- infinite-layer CuO₂Sr: r2SCAN+U, by a search for non-collinear orders total magnetization from a noncollinear calculation 0.00 μB per formula unit
- Mn3Fe3Ge2B in P-62m: DFT-r2SCAN total magnetic moment per atom 1.77 μB per atom
- BaMoAgP₃ (barium molybdenum silver phosphide) in No. 6: DFT-r2SCAN volume per atom 22.2 Å³ per atom
- AlSbO3 in Pcca: r2SCAN+rVV10 total magnetic moment per atom 0.00 μB per atom
- TaRe2Al in Fm-3m: DFT-r2SCAN bulk modulus B0 263 GPa
- Co2CuGe3 in Pnma: DFT-r2SCAN (remark: the magnetic order is undecided) maximum atomic magnetic moment μ_max 0.23 μ_B, Js 0.06 T, modulus of the electron spin polarization P(EF) 0.00 %, energy of the lowest non-ferromagnetic order relative to the ferromagnetic state 1 meV per magnetic atom
- SnS₃ (tin sulfide) in No. 11: DFT-HSE06 calculated minimum direct band gap 1.35 eV
- Mg3(PO4)2·8H2O in C2/c: G0W0@r2SCAN calculated difference between the direct and fundamental G0W0 band gaps without excitonic effects 0.00 eV
- Ge₂SbSn in No. 164: r2SCAN+rVV10 total magnetic moment per atom 0.00 μB per atom
- intermetallic CoCuGa₂ in No. 225: DFT-r2SCAN total magnetic moment per atom 0.00 μB per atom
- MnCoB2 in Pmc21: DFT-r2SCAN total magnetic moment per atom 0.58 μB per atom [measured: Co0.5Mn0.5B (alloy, Pnma): saturation moment per atom 0.4245 μB (VSM)]
- Zn₃Ti₂N₄ (zinc titanium nitride) in No. 8: DFT-r2SCAN formation energy per atom -0.92 eV atom⁻¹
- Nb8Si in R-3: DFT-r2SCAN theoretical density 8.14 g/cc, signed distance to the hull of all other phases (positive above) 118 meV per atom, crystal binding energy relative to isolated atoms 6.34 eV atom⁻¹, electronic DOS g(EF) 0.98 per eV per atom
- LiCo₂F₆ (lithium cobalt fluoride) in No. 5: r2SCAN+U maximum atomic magnetic moment μ_max 3.13 μ_B, Js 0.12 T, energy of the lowest non-ferromagnetic order relative to the ferromagnetic state -44.9 meV per magnetic atom
- LuNbO₃ (lutetium niobium oxide) in No. 57: r2SCAN+rVV10 theoretical density 8.69 g/cc, signed distance to the hull of all other phases (positive above) -50 meV per atom, crystal binding energy relative to isolated atoms 7.33 eV atom⁻¹
- HfFe₃Ag₂As₄ (hafnium iron silver arsenide) in No. 6: r2SCAN+rVV10 maximum atomic magnetic moment μ_max 2.95 μ_B, Js 0.10 T, modulus of the electron spin polarization P(EF) 0.00 %, energy of the lowest non-ferromagnetic order relative to the ferromagnetic state -45 meV per magnetic atom
- intermetallic TbSn₃Bi₅ in No. 156: r2SCAN+rVV10 volume per atom 32.3 Å³ per atom
- Ti5VCrBi in R3m: DFT-r2SCAN bulk modulus B0 103 GPa
- Na₂BaSnTe₄ (sodium barium tin telluride) in No. 121, (3 0 1) surface plane: r2SCAN+rVV10 E_surf 0.45 J/m^2
- As₂IrMgSe₆ in No. 4: r2SCAN+rVV10 theoretical density 5.99 g/cc, signed distance to the hull of all other phases (positive above) 67 meV per atom
- Heusler Co₂MnTi: DFT-r2SCAN modulus of rigidity (G) 97 GPa, Young's modulus 243 GPa
- Ti2AuGa in P4/mmm: DFT-r2SCAN signed distance to the hull of all other phases (positive above) 20 meV per atom, crystal binding energy relative to isolated atoms 4.39 eV atom⁻¹, electronic DOS g(EF) 0.56 per eV per atom
- MgZrV₂Ge₂ (magnesium zirconium vanadium germanide) in No. 107: DFT-PBEsol volume per atom 16.5 Å³ per atom
- Zn3Fe2In4Te12 in I-42m: DFT-HSE06 calculated bandgap 1.43 eV
- MgTi₅O₁₀ (magnesium titanium oxide) in No. 4: r2SCAN+U total magnetic moment per atom 0.00 μB per atom
- CaIr₂O₅ (calcium iridium oxide) in No. 136: DFT-r2SCAN total magnetic moment per atom 0.22 μB per atom
- AgTiVO₅ (silver titanium vanadium oxide) in No. 11: DFT-r2SCAN formation energy per atom -2.35 eV atom⁻¹
- ScCo2Sn in Fm-3m: DFT-r2SCAN bulk modulus B0 127 GPa
- BiMg₃O₅ (bismuth magnesium oxide) in No. 58: r2SCAN+rVV10 total magnetic moment per atom 0.00 μB per atom
- MgO₆SbTa in No. 143: r2SCAN+rVV10 formation energy per atom -2.57 eV atom⁻¹
- BaInO₆PrTi in No. 7: G0W0 with the Bethe-Salpeter equation (from r2SCAN) (remark: 4f levels left out) calculated optical bandgap at the G0W0/BSE level 4.33 eV, lowest direct exciton energy (G0W0+BSE) 4.36 eV, calculated electron–hole binding energy counted in the optical gap E_opt 0.87 eV
- LuAl₃O₆ (lutetium aluminum oxide) in No. 15: DFT-r2SCAN volume per atom 10.5 Å³ per atom